DFT results

crystal; space group; system; functional; result; observed
MnCl3; Cc; -; r2SCAN+U; "largest site-resolved magnetic moment 3.79 μ_B; saturation magnetization 0.48 T; energy of the lowest non-ferromagnetic order relative to the ferromagnetic state 1 meV per magnetic atom"; -
I1 Nb1 O2; Ama2, No. 40; -; vdW-DF-cx; "mass density 5.47 g/cm^3; ΔE vs. competing phases -24 meV per atom"; -
As1 Sr1; P-6m2, No. 187; -; r2SCAN+rVV10; calculated minimum direct energy gap 1.02 eV; -
Cl1 In1 S1; P21/m, No. 11; temperature: 300, bands: hse06, carriers: electrons, doping: 19; perturbation theory (r2SCAN); ε_∞ (AMSET input) 4.5; -
La3 N1 O1 S2; C2/m, No. 12; -; r2SCAN; "optical permittivity ε_opt 5.59; wavenumber of the lowest optical phonon at the Γ point 63 cm^-1; highest zone-centre phonon wavenumber with the longitudinal-optical (LO) correction 600 cm^-1"; -
CaSnN2; R-3m; -; the Wannier-Mott model (on r2SCAN's masses and permittivity); "exciton binding energy in the hydrogenic Wannier model 0.046 eV; a_exc (Wannier-Mott) 23.8 angstrom"; -
I1 Sb1 Se1; C2/m, No. 12; -; r2SCAN+rVV10; ΔE_f -0.34 eV/atom; I1 Sb1 Se1 (Pnma): formation enthalpy = -0.322 eV/atom (vapour pressure measurement)
Ag1 In1 S2; R-3m, No. 166; -; r2SCAN; volume per atom 19.9 Å3/atom; volume = 19.76 Å³/atom (diffraction)
S7 Sb2 Zn4; Cm, No. 8; -; r2SCAN+rVV10; "mass density 4.07 g/cm^3; ΔE vs. competing phases 73 meV per atom; cohesive energy per atom 3.25 eV/atom"; -
Ag1 Cs6 K1 O2; P-6m2, No. 187; -; r2SCAN; ΔE_f -0.63 eV/atom; -
CaBe2As2; P-3m1; -; an independent-particle absorption spectrum (r2SCAN+rVV10, shifted to HSE06's gap); "high-frequency dielectric constant ε_∞ in the independent-particle approximation 8.89; polarization anisotropy of the absorption onset 0.34 eV; calculated energy of the absorption threshold above the fundamental gap 1.21 eV"; -
Th3C2Te; P-3m1; -; PBEsol; volume per atom 22.3 Å3/atom; -